Calculations on tetragonal ScYPt₂ [P4/mmm] with HSE06 yield a volume of 19 Å³/atom.
Calculations on tetragonal ruthenium oxide [P4₂/mnm] (+3% biaxial strain in the (110) plane) with GFN1-xTB (tight binding) yield a volume of 11 Å³/atom. As measured, unstrained RuO2 (P42/mnm) has a volume of 10.46 Å³/atom (diffraction).
Calculations on tetragonal Mn₂FeGa [P4/mmm] with HISS (remark: doubtful: it relaxed to a cell whose proportions differ from the given one's by over 8%) yield a volume of 15 Å³/atom.
With HSE06, we obtain for tetragonal Ti₂VBi [P4/mmm] a volume of 17 Å³/atom.
With HSE06, we obtain for rhombohedral NaSbTe₂ [R3̄m] a volume of 31 Å³/atom.
Calculations on trigonal K₂NaTa₃O₉ [P3̄m1] with HSE06 yield a volume of 13 Å³/atom.
With PBEsol, we obtain for WNbCN [Pmma] a volume of 10 Å³/atom.
Calculations on trigonal MgHg₂Cd₃S₃Te₃ [P31m] with PBEsol yield a volume of 29 Å³/atom.
Calculations on monoclinic Cs₂Na₃AgF₆ [C2] with SevenNet-l3i5 (machine-learned potential) yield a volume of 19 Å³/atom.
With PET-OMAD-S (machine-learned potential), we obtain for rhombohedral ordered Ga₀.₈₇₅Al₀.₁₂₅Sb [R3m] a volume of 29 Å³/atom.
Calculations on cubic ZrZnCuIn [F4̄3m] with rSCAN yield a volume of 17 Å³/atom.
With r²SCAN, we obtain for kesterite-type copper zinc tin sulphide (+2% uniaxial strain along [001]) a volume of 20 Å³/atom. Measurements on unstrained Cu2ZnSnS4 (I-4) find a volume of 20.02 Å³/atom (293 K, diffraction).
Calculations on rhombohedral KLi₂P [R3m] with LDA yield a volume of 22 Å³/atom.
With PET-OMat-S (machine-learned potential), we obtain for α-quartz silicon(IV) oxide a volume of 13 Å³/atom. Experiment gives it a volume of 12.55 Å³/atom (diffraction).
With PBEsol, we obtain for monoclinic BaSr₂Tl₃S₃Cl₃ [Cm] (-1% biaxial strain in the (001) plane) a volume of 31 Å³/atom.
With SevenNet-l3i5 (machine-learned potential), we obtain for orthorhombic Cu₅ZnAl₂ [Cmmm] (remark: doubtful: it relaxed to a cell whose proportions differ from the given one's by over 8%) a volume of 13 Å³/atom.
With PBEsol, we obtain for CaIrFeGe2 [F222] (remark: doubtful: it relaxed to a cell whose proportions differ from the given one's by over 8%) a volume of 17 Å³/atom.
With PBEsol, we obtain for rhombohedral Cd₄Zn₃S₆Se [R3m] (at 4 GPa) a volume of 21 Å³/atom.
With r²SCAN, we obtain for trigonal Be₂CdZn₃Te₆ [P3m1] a volume of 28 Å³/atom.
Calculations on Pd2NiSn [P4/mmm] with r²SCAN yield a volume of 15 Å³/atom.
With vdW-DF2, we obtain for rhombohedral Na₂AuF [R3̄m] (remark: doubtful: it relaxed to a cell whose proportions differ from the given one's by over 8%) a volume of 18 Å³/atom.
Calculations on orthorhombic Au₂GeSSe₂ [Cmc2₁] with r²SCAN yield a volume of 27 Å³/atom.
With HSE12s, we obtain for orthorhombic Ca₂GeAl [Cmcm] a volume of 24 Å³/atom.
With SCAN+rVV10, we obtain for orthorhombic CSi₃ [Cmcm] a volume of 15 Å³/atom.
With PBEsol, we obtain for rhombohedral CsLaSeTe [R3m] a volume of 38 Å³/atom.
With HSE06, we obtain for monoclinic Mg₂Cd₂Hg₂TeS₅ [C2] (+1.5% uniaxial strain along [010]) a volume of 26 Å³/atom.
Calculations on rock-salt lead monotelluride [Fm3̄m] with r2SCAN+rVV10 yield a volume of 34 Å³/atom. Experimentally, PbTe (Fm-3m) has a volume of 33.60 Å³/atom (diffraction).
Calculations on Hf6SeS5 [P-62m] with PBEsol yield a volume of 17 Å³/atom.
Calculations on rhombohedral copper chromium diselenide [R3m] (at 5 GPa) with r2SCAN+rVV10 yield a volume of 18 Å³/atom. In experiments on CuCrSe2 (R3m) at ambient pressure, the volume is 18.89 Å³/atom (diffraction).
Calculations on tetragonal OsGa₃ [P4₂/mnm] (-1.2% biaxial strain in the (001) plane) with r²SCAN yield a volume of 18 Å³/atom.
Calculations on monoclinic CdPb₃Sn₂S₆ [Pm] (at 6 GPa) with SevenNet-0 (machine-learned potential) yield a volume of 23 Å³/atom.
Calculations on tetragonal LaNb₂Ru₃ [P4/mmm] (+0.8% biaxial strain in the (100) plane) with SevenNet-0 (machine-learned potential) yield a volume of 18 Å³/atom.